Simulation summary

As measured, AgSbO3 (Fd-3m) has a volume of 13.44 Å³/atom (298 K, diffraction). Within DFT (PBE), AgSbO3 (space group Fd-3m) is found to have a volume per atom of 14 A^3/atom.

Experiment gives Mn2SiO4 (Pnma) a shear modulus of 54.6 GPa (ultrasonic resonance) and a Poisson's ratio of 0.314 (olivine, single crystal, 298 K, Hill average of single-crystal constants, resonance). Mn2SiO4 (space group Pnma) was studied in r2SCAN0, where its aggregate shear modulus equals 57.6 GPa, its isotropic modulus of elasticity E equals 151 GPa, its Poisson's ratio (polycrystalline average) equals 0.314, its C11 equals 174 GPa, its C12 equals 96.2 GPa and its C13 equals 90.6 GPa.

When Y3Al5O12 (Ia-3d) is measured, the volume is 10.83 Å³/atom (diffraction). Within PBEsol, at 300 K with vibrations, on the crystal relaxed again in that, YAG (Y3Al5O12) (space group Ia-3d) is found to have a volume per atom of 11 A^3/atom.

Within vdW-DF3-opt2, Cr2AlC MAX phase (space group P63/mmc) (remark: in its own antiferromagnetic order) is found to have a net magnetic moment μ of 0.0 Bohr magnetons per atom.

Experimentally, YRh (Pm-3m) has a formation enthalpy of -152 kJ/mol (298 K, high temperature calorimetry). B2 YRh was studied in r2SCAN+rVV10, where its formation enthalpy equals -0.9 eV/atom.

Experiment gives SrS (Fm-3m) a formation enthalpy of -108.1 kcal/mol (NaCl type). Within revTPSS, rock salt SrS is found to have a formation enthalpy of -2.3 eV/atom.

half-Heusler TiCoSb (space group F-43m) was studied in optB86b-vdW, where its net magnetic moment μ equals 0.0 Bohr magnetons per atom.

α-Ti3SiC2 was studied in DFT (r2SCAN), where its energy of cohesion equals 6.58 eV/atom.

Experiment gives GaS (P63/mmc) a smallest direct gap of 2.92 eV (modulated reflectance at room temperature). β-GaS (space group P63/mmc) (on the r2SCAN+rVV10 structure) was studied in G₀W₀@r2SCAN, where its computed minimum direct band gap equals 3.15 eV.

alpha-Co2Si was studied in HSE06+D3 (remark: in its own antiferromagnetic order), where its net magnetic moment μ equals 0.0 Bohr magnetons per atom.

Rh2FeSn (space group I4/mmm) was studied in r2SCANh, where its volume per atom equals 15 A^3/atom.

Yb2Ti2O7 (space group Fd-3m) was studied in r2SCAN+D3, where its computed minimum direct band gap equals 0.69 eV.

As measured, Pb2(VO)3(SeO3)5 (Pnma) has a = 17.013, b = 10.71, c = 9.059 Å (293 K, diffraction, on the paper's own axes). Pb2(VO)3(SeO3)5 (space group Pnma) was studied in PBE0, where its lattice parameter a equals 17.294 Å, its unit-cell parameter b equals 10.755 Å and its c equals 9.098 Å.

Measurements on CeO2 (Fm-3m) find a static permittivity of 26 (cubic). ceria (CeO2) (space group Fm-3m) was studied in B3LYP, where its low-frequency dielectric constant equals 29.

Within B3LYP, Cs2HgSn3S8 (space group P212121) (remark: it relaxed far from the starting structure) is found to have a formation enthalpy of -0.7 eV/atom.

Within B3LYP, B20 RuGe is found to have a volume per atom of 15 A^3/atom.

Within DFT (PBE), LaOs4Sb12 (space group Im-3) is found to have a volume per atom of 25 A^3/atom.

Experimentally, Ba2NiWO6 (Fm-3m) has an ordered moment of 2.3 μB (perovskite, for Ni, neutron diffraction). Within hybrid DFT (HSE06), Ba2NiWO6 (space group Fm-3m) is found to have a site-resolved spin magnetic moment of Ni of 1.74 μB.

KH3Se2O6 (space group Pbcn) was studied in vdW-DF-cx, where its lattice parameter a equals 16.038 Å, its unit-cell parameter b equals 6.199 Å and its c equals 6.326 Å.

In the lab, Sr3Cr2O8 (R-3m) shows a = 5.562, c = 20.221 Å (trigonal R-3m, single crystal, earlier single-crystal diffraction). Within r2SCAN+rVV10, Sr3Cr2O8 (space group R-3m) is found to have a lattice parameter a of 5.521 Å and a c of 20.145 Å.

When PtHg2 (P4/mmm) is measured, the Debye temperature is 167 K (tetragonal, from two-phase Hg63Pt37 sample, Mössbauer recoil-free fraction). PtHg2 (space group P4/mmm) was studied in OFR2, where its P-wave velocity equals 3.09 km s⁻¹, its shear-wave speed equals 1.39 km s⁻¹ and its θ_Debye equals 163 K.

In the lab, RbAg2SbS4 (P3221) shows a = 6.63, c = 16.7 Å (crystal structure determination). RbAg2SbS4 (space group P3221) was studied in optB86b-vdW, where its lattice parameter a equals 6.628 Å and its c equals 16.659 Å.

Heusler Ru2MnGe was studied in optB86b-vdW (remark: in its own antiferromagnetic order), where its net magnetic moment μ equals 0.0 Bohr magnetons per atom.

Within vdW-DF3-opt2, tetragonal CsAuI3 perovskite (space group I4/mmm) is found to have a formation enthalpy of -0.7 eV/atom.

As measured, Rb4Ge(P2Se6)2 (Pca21) has a = 14.188, b = 7.357, c = 24.291 Å (293 K, diffraction, on the paper's own axes). Within r2SCAN+D3, Rb4Ge(P2Se6)2 (space group Pca21) is found to have a lattice parameter a of 14.131 Å, a unit-cell parameter b of 7.313 Å and a c of 24.303 Å.

Measurements on ZrRu (Pm-3m) find a = 3.25 Å (diffraction). Within rev-vdW-DF2, CsCl-type ZrRu is found to have a lattice parameter a of 3.252 Å.

Within AM05, lacunar spinel GaV4Se8 (space group F-43m) is found to have a site-resolved spin magnetic moment of V of 0.21 μB.

When Bi2Se3 (R-3m) is measured, the bulk modulus is 53 GPa (rhombohedral tetradymite, 300 K, high-pressure powder XRD). Within DFT (r2SCAN), rhombohedral Bi2Se3 (space group R-3m) is found to have a bulk modulus of 22 GPa.

When TiSi2 (Fddd) is measured, the volume is 14.14 Å³/atom (diffraction). C54 TiSi2 (space group Fddd) was studied in SCAN, where its volume per atom equals 14 A^3/atom.

In experiments on RbCl (Fm-3m), the zone-centre LO phonon is 171 cm⁻¹. rock salt RbCl was studied in PBE+D3, where its top Γ-point phonon frequency ν_max with the long-range dipole-dipole (LO-TO) correction equals 171 1/cm and its ωLO(Γ) equals 171 1/cm.

In the lab, TeCl4 (C2/c) shows a cohesive energy of 2.11 eV per atom (heats of formation). Within diffusion Monte Carlo, TeCl4 (space group C2/c) (on the r2SCAN+rVV10 structure) is found to have an energy of cohesion of 2.16 eV/atom.

Within BEEF-vdW, alpha-WB is found to have a C33 of 573 GPa, a C44 of 227 GPa and a C66 of 254 GPa.